We ran r2SCAN on LuAl3O6 [R3] and found that its volume is 9.5 A^3/atom. As measured, ScN (Fm-3m) has a volume of 10.94 Å³/atom (diffraction). We ran PET-OMat-S (machine-learned potential) on h-ScN [No. 194] and found that its volume is 13.6 A^3/atom. As measured, unstrained CuSbS2 (Pnma) has a volume of 20.69 Å³/atom (diffraction). When chalcostibite CuSbS2 [No. 62] ((001) biaxial strain, ε = -0.8%) is calculated with MACE-MPA-0+D3(BJ) (machine-learned potential), the volume is 20.0 A^3/atom. When BaSrHf2O6 [P4/mmm] (+3% biaxial strain in the (001) plane) is calculated with PBEsol, the volume is 14.7 A^3/atom. When LiInO2 [I41/amd] is calculated with PET-OMat-S (machine-learned potential), the volume is 11.4 A^3/atom. When trigonal K4Ga4SSe7 [No. 156] (pressure: 2 GPa) is calculated with PBE+D3(BJ), the volume is 27.0 A^3/atom. We ran PBEsol on HfTiB2 [Pmn21] and found that its volume is 11.6 A^3/atom. We ran PBEsol on Cd4SnSiO8 [I-4] and found that its volume is 14.5 A^3/atom.